DFT results

compound, symmetry, method, mean atomic volume [A^3/atom], measured
CoIBr, I212121, r²SCANh, 34.8, -
Cr2P2O7, C2/m, r²SCAN, 11.7, "Cr2P2O7 (C2/c): volume = 11.83 Å³/atom (140 K, diffraction)"
Na₂CaZn₃As₄, #44, r²SCAN+rVV10, 20.2, -
AlB4O6N, F-43m, GGA-PBE, 7.7, -
Mn6Ir2Au2Al, I4/mmm, r²SCAN, 14.6, -
MnFeF6, C2/c, r²SCAN, 17.2, -
CaMgS₂, #186, r²SCANh, 23.5, -
Si₄BiAs₃, #164, r²SCAN+rVV10, 24.7, -
MnPt₂Cu, #123, r²SCAN, 14.1, -
AgCu₃TiS₄, #215, r²SCAN+rVV10, 18.4, -
ZrWC2, R-3m, r²SCAN, 11.5, -
Y6Ir2Al, Immm, r²SCAN, 25.8, -